W4Zn3 in No. 12 by r2SCAN meta-GGA => atomic volume 15.4 Å³ per atom
NiAs-type magnesium sulfide by HSE06 hybrid DFT => calculated minimum direct band gap 4.65 eV
Ni2InAlO5 in No. 4 by r²SCAN+U => density 5.89 g/cc, ΔE vs. competing phases 38 meV atom⁻¹
LiLaGe in No. 186 by r2SCAN meta-GGA => formation energy per atom -0.77 eV atom⁻¹
Ba3FeWN5 in No. 51 by r2SCAN meta-GGA => largest local moment 1.96 Bohr magnetons, spontaneous magnetization 0.00 T, FM stabilisation energy against the most favourable competing order -61 meV per magnetic atom
FeCo2Ni in Fm-3m by r2SCAN meta-GGA => compression modulus 203 GPa
AgGa4P3Se2 in No. 1 by r²SCAN+rVV10 => atomic volume 21.7 Å³ per atom
Ga8GeAs6Te(1 1 0) slab in No. 216 by r2SCAN meta-GGA => surface energy 0.63 J m⁻²
boron bismuthide in No. 216 by r²SCAN+rVV10 => formation energy per atom 0.75 eV atom⁻¹
NbMnSi in No. 216 by the learned potential PET-OMATPES, at its own relaxed structure and not DFT's => mean atomic volume of the MLFF-optimized structure 16.35 Å³ per atom, formation energy from a machine learning potential at its own optimized geometries -0.082 eV atom⁻¹, MLIP energy above competing phases (MLIP-relaxed structures) 541 meV atom⁻¹; vs observed: NbMnSi (P-62m): volume 14.07 Å³/atom (diffraction)
Ca4HfSi4O14·5H2O in No. 1 by the RPA on the volume (on r²SCAN's orbitals) => V_RPA 10.37 Å³ per atom
ScAlCO in R-3m by diffusion Monte Carlo on cohesion (with LDA's fixed nodes) => cohesive energy E_coh from diffusion quantum Monte Carlo 6.41 eV atom⁻¹